Cd3HgZn2Te6 (P3m1), at 1 GPa / Stillinger-Weber (force field) / volume per atom 31.3 Å^3/atom
hexagonal Nb2ZnC (No. 194), +1% (10-10) biaxial strain / HSE06 / volume per atom 14.6 Å^3/atom
orthorhombic Bi2O2S (No. 58), external pressure of 8 GPa / AM05 / volume per atom 16.2 Å^3/atom
rhombohedral Al5P3Sb2 (No. 160) / PET-OMat-S (machine-learned potential) / volume per atom 24.3 Å^3/atom
tetragonal LuMn2Si2 (No. 139) / r²SCAN (remark: doubtful) / volume per atom 15.2 Å^3/atom
hexagonal MoN (No. 194), -2.4% (10-10) biaxial strain / rMS-RPBEl / volume per atom 9.7 Å^3/atom; vs measured: unstrained MoN (P63mc): volume = 10.01 Å³/atom (diffraction)
TiNi2Si (Fm-3m) / OFR2 / volume per atom 11.8 Å^3/atom
rhombohedral ScSnSbTe4 (No. 160), uniaxially strained by +1% along [0001] / optB88-vdW / volume per atom 33.1 Å^3/atom
CaAuInGa (C2/m), at 1.5 GPa / r²SCAN / volume per atom 21.1 Å^3/atom
orthorhombic Ba2HfOS3 (No. 71) / PBEsol / volume per atom 23.4 Å^3/atom
orthorhombic Ag2CuIn (No. 47) / PET-OMat-S (machine-learned potential) (remark: doubtful) / volume per atom 17.5 Å^3/atom
tetragonal Ag2ZnSnS4 (No. 121) / TM / volume per atom 22.5 Å^3/atom
tetragonal CsRbH2I4 (No. 97) / WC / volume per atom 39.4 Å^3/atom
orthorhombic AuAlSSe (No. 24) / SG4 / volume per atom 21.8 Å^3/atom
RbBe2F5 (C2) / r²SCAN / volume per atom 14.0 Å^3/atom; vs measured: RbBe2F5 (P1): volume = 14.31 Å³/atom (diffraction)
ZrTiMo2Si4 (Pm) / PBEsol / volume per atom 14.9 Å^3/atom
ZrVAg (P4/nmm) / HISS+SOC / volume per atom 17.9 Å^3/atom
BaSnF6 (Fm-3m), -0.8% biaxial strain in the (001) plane / PBEsol+D3 / volume per atom 23.2 Å^3/atom
tetra-auricupride (AuCu), uniaxially strained by -1% along [110] / rVV10+SOC / volume per atom 15.2 Å^3/atom; vs measured: unstrained AuCu (P4/mmm): volume = 14.39 Å³/atom (diffraction)
hexagonal Sr3BAsO3 (No. 194) / PET-OMAD-S+D3(BJ) (machine-learned potential) / volume per atom 18.5 Å^3/atom
monoclinic AlB3Sb2As2 (No. 8) / PBEsol / volume per atom 17.9 Å^3/atom
W3Ir (Pm-3n) / TPSS / volume per atom 15.4 Å^3/atom
orthorhombic InAl3Sb4 (No. 38) / vdW-DF-cx / volume per atom 30.8 Å^3/atom
tetragonal MgMo2Pt3 (No. 123) / HSE06 / volume per atom 15.1 Å^3/atom